First-principles data

- L10 CoNi, initial symmetry P4/mmm: PET-OMat-S (machine-learned potential) energy of formation 0.00 eV/atom
- Ag3Ga (Pm-3m): PET-OMAD-S (machine-learned potential) volume 16.3 Å³/atom
- LiFeBr2I2 (C2), (001) plane strained biaxially by -0.75%: hybrid DFT (HSE06) net moment 0.00 μB/atom
- TaFe2Al (P4/mmm): DFT (r2SCAN) volume 12.8 Å³/atom
- In3Sb2As (I4/mmm), +0.8% uniaxial strain along [110]: PET-OMat-S (machine-learned potential) volume 27.5 Å³/atom
- MgV2O5 (Cmcm), -1.2% uniaxial strain along [001]: PBEsol+DMFT largest lasting moment of a d shell in the paramagnet 1.020 μB, largest instantaneous moment of a d shell 1.595 μB
- strontium stannate (Imma), uniaxial strain ε = +2.4% along [010]: mTASK calculated band gap 3.19 eV; vs measured: unstrained SrSnO3 (orthorhombic perovskite, Pnma): band gap 4.27 eV (indirect)
- CuAgGa2Se4 (P1): DFT (PBEsol) energy of formation -0.38 eV/atom
- TaNiGa (P-62m): DFT (PBEsol) energy of formation -0.36 eV/atom
- YSc4Ru5 (P4/mmm): DFT (PBEsol) energy of formation -0.42 eV/atom
- SrTaH7 (P2_1/m), at 6 GPa: DFT (PBEsol) volume 8.5 Å³/atom
- PdAu (R-3m): SCAN (remark: doubtful: the k-mesh, or the interpolation on it, may be too coarse) density of states within about 0.4 eV of the Fermi level 0.876 states/eV per atom
- NaMg5 (P6/mmm), at the lattice parameters of SrMg5: SevenNet-l3i5 (machine-learned potential) bulk modulus 23 GPa
- SnMn4Se2Te3 (I-4m2): DFT (r2SCAN) energy of formation -0.55 eV/atom
- C6H3Cl2NO2 (P2_1/m), at 2 GPa: r²SCAN+D3(BJ) volume 11.1 Å³/atom; vs measured: C6H3Cl2NO2 (P21/m) at ambient pressure: volume 13.26 Å³/atom (293 K, diffraction)
- LiVPO5 (C2/m): DFT (r2SCAN) energy of formation -2.51 eV/atom